Computed values

* GaAl3As4 [P3m1], neutral Ga-on-As antisite (site 4 of 4), 32-atom cell: vdW-DF-C09 maximum site-projected spin moment 0.017 μ_B
* Si₃Ge₂Sn [I-4m2]: HSE06 hybrid DFT theoretical maximum gap around the Fermi energy 0.793 eV, theoretical HOMO-LUMO energy gap ΔEHL 0.793 eV
* Na6OTe2 [P-3m1], (10-10) surface, 5.9 Å film: MS0 (remark: doubtful: it includes the strain energy of another functional's geometry) E_surf 0.43 J m⁻²
* Al₂MgS₄ [I-42m]: AM05 volume 22.0 Å³/atom [observed: Al2MgS4 (Pnma): volume = 19.10 Å³/atom (diffraction)]